DFT results

Within DFT-PBE, LaTiO3 (P3m1) is found to have a density of 5.774 g/cm³, a mean distance to the nearest neighbour of 2.170 Å, a lattice constant a of 3.658 Å, a lattice constant c of 5.826 Å and a mean distance from the Ti site to its 4 nearest neighbours of 2.079 Å.
CoSe (P63/mmc) (with the lattice vectors of CrSe) was studied in DFT-PBEsol, where its net magnetic moment equals 0.45 μB per atom.
Y3Si6N11 (P4bm) (-2.25% biaxial strain in (110), no Poisson relaxation) was studied in HSE06@PBE, where its calculated band gap equals 4.39 eV.
Within DFT (LDA), CrSBr (Pmmn) is found to have a largest spin moment on one atom of 2.790 μB. Experimentally, it has an ordered moment of 3.09 μB (for Cr, at 1.8 K, by neutron diffraction, on a powder).